First-principles data

With GGA-PBEsol, we obtain for the (110) surface plane of Ra$_2$LaOsO$_6$ in No. 225 (6.1 Å thick layer) (remark: not the ground state) a net magnetization of 0.30 μ_B/atom.
Calculations on CuFeSb in No. 160 with SOGGA yield a net magnetization of 0.77 μ_B/atom. As measured, CuFeSb (P4/nmm) has a saturation moment per atom of 0.5667 μB (polycrystal, 2 K, SQUID magnetometry).
Calculations on the (110) surface plane of TaNbMoMn in No. 99 (6.6 Å thick layer) with HSE06 hybrid DFT (remark: doubtful: the cells may be in different spin or electronic states, so their differences needn't come from the stated change) yield a net magnetization of 0.62 μ_B/atom.
With GGA-PBEsol, we obtain for CaMnFeC$_2$ in No. 43 a net magnetization of 0.05 μ_B/atom.